Formula & Symmetry & Case & Method & Remark & Index of refraction & Birefringence magnitude & measured \\
\hline
2H-MoSe2 & - & - & r2SCAN+D3 & of the electrons alone, at long wavelengths & 3.61 & 1.37 & refractive index = 4.8 (2H, at 630 nm, Kramers-Kronig reflectivity), size of the birefringence = 1.44 (layered, uniaxial, at 1550 nm, optically negative, spectroscopic ellipsometry) \\
PbO & P4/nmm, tetragonal & - & PBEsol & of the electrons alone, at long wavelengths & 2.55 & 0.103 & refractive index = 2.61 (litharge, average index), size of the birefringence = 0.13 (litharge, at 671 nm, ordinary minus extraordinary index, Li light) \\
rocksalt CaS & - & structure relaxed with r2SCAN+rVV10 & r2SCAN & of the electrons alone, at long wavelengths & 2.15 & 0.000 & - \\
alpha-Li3BO3 & - & - & r2SCANh & of the electrons alone, at long wavelengths & 1.58 & 0.0648 & - \\
barite-type PbSO4 & - & - & RPBE & of the electrons alone, at long wavelengths & 1.81 & 0.0612 & refractive index = 1.88 (anglesite, at 589 nm, single value), size of the birefringence = 0.017 (anglesite, single crystal, at 589 nm, natural gem crystal) \\
alpha-Bi2Mo3O12 & - & - & LDA & of the electrons alone, at long wavelengths & 2.46 & 0.148 & - \\
green phase BaTm2CuO5 & - & - & LDA & of the electrons alone, at long wavelengths & 2.95 & 1.05 & - \\
spinel CdCr2Se4 & Fd-3m & - & revPBE+D3 & D3 may have made this false; of the electrons alone, at long wavelengths & 3.50 & 0.000 & refractive index = 3.02 (spinel, 298 K) \\
KVO3 & Pbcm, orthorhombic & - & HSE06+D3 & of the electrons alone, at long wavelengths & 1.74 & 0.0798 & refractive index = 1.901 (at 589 nm, greatest principal value), size of the birefringence = 0.142 \\
B2 CsBr & - & at the r2SCAN+D4 geometry & r2SCAN & of the electrons alone, at long wavelengths & 1.70 & 0.000 & refractive index = 1.6984 \\
calciotantite (CaTa4O11) & - & r2SCAN-optimized structure & r2SCAN with independent particles and HSE06's gap, at 589 nm & - & 2.13 & 0.0681 & - \\
xenotime TbPO4 & - & - & PBE+D3 & of the electrons alone, at long wavelengths & 1.82 & 0.111 & refractive index = 1.866 (at 589 nm, along c) \\
Mn4Nb2O9 & P-3c1, trigonal & - & PBE0 & of the electrons alone, at long wavelengths & 2.13 & 0.0761 & - \\
zincblende ZnSe & - & r2SCAN-optimized structure & r2SCAN with independent particles and HSE06's gap, at 589 nm & - & 2.63 & 0.000 & refractive index = 2.41 (infrared) \\
LiGdF4 & I4_1/a, tetragonal & - & PBEsol & of the electrons alone, at long wavelengths & 1.57 & 0.0471 & - \\
CaGa2O4 & Pna21 & - & r2SCAN & of the electrons alone, at long wavelengths & 1.81 & 0.0431 & CaGa2O4 (phase not stated): refractive index = 1.751 (at 589 nm, least principal value) \\